Calculated properties

Task: estimate the GFN1-xTB (tight binding) result for copper (Cu).
Answer: vL (polycrystal) 3.565 km/s, polycrystalline transverse sound velocity 1.540 km/s and Debye temperature from elastic wave velocities 215.0 K
Experiment gives it a longitudinal speed of sound of 4.76 km/s (polycrystal, 295 K), a transverse speed of sound of 2260 m/s (mean value) and a Debye temperature of 315 K (3-layer polytype, calorimetric, Debye curve matched to heat capacity at half of 3R).

Q: What does DFT-r2SCAN give for wurtzite SiGe (P6_3mc)?
A: The vL (polycrystal) is 6.606 km/s, the polycrystalline transverse sound velocity is 4.023 km/s and the Debye temperature from elastic wave velocities is 476.6 K.

Task: estimate the SevenNet-0 (machine-learned potential) result for CSiO4 (F-43m).
Answer: vL (polycrystal) 11.63 km/s, polycrystalline transverse sound velocity 5.636 km/s and Debye temperature from elastic wave velocities 788.4 K

Q: What does PET-OMAD-S (machine-learned potential) give for HfNb3C4 (P-43m)?
A: The vL (polycrystal) is 6.046 km/s, the polycrystalline transverse sound velocity is 2.785 km/s and the Debye temperature from elastic wave velocities is 385.3 K.

Task: estimate the DFT (LDA) result for ScN (Fm-3m) (on the lattice of InN).
Answer: vL (polycrystal) 8.456 km/s, polycrystalline transverse sound velocity 5.489 km/s and Debye temperature from elastic wave velocities 773.6 K
Measurements on unstrained ScN (Fm-3m) find a Debye temperature of 721 K.

Q: What does PET-OMAD-S (machine-learned potential) give for villiaumite (sodium fluoride)?
A: The vL (polycrystal) is 5.621 km/s, the polycrystalline transverse sound velocity is 3.356 km/s and the Debye temperature from elastic wave velocities is 475.9 K.
Experimentally, it has a longitudinal speed of sound of 5.66 km/s (cubic, single crystal, 298 K), a transverse speed of sound of 3.34 km/s (rock salt, polycrystal) and a Debye temperature of 492 K (cubic, single crystal).

Q: What does EAM (force field) give for silver (Ag)?
A: The vL (polycrystal) is 3.706 km/s, the polycrystalline transverse sound velocity is 1.688 km/s and the Debye temperature from elastic wave velocities is 219.8 K.
Experiment gives it a longitudinal speed of sound of 3600 m/s (typical value), a transverse speed of sound of 1640 m/s and a Debye temperature of 225 K (fcc).

Q: What does PET-OMat-S (machine-learned potential) give for RuGe2 (Fm-3m)?
A: The vL (polycrystal) is 4.399 km/s, the polycrystalline transverse sound velocity is 1.646 km/s and the Debye temperature from elastic wave velocities is 214.3 K.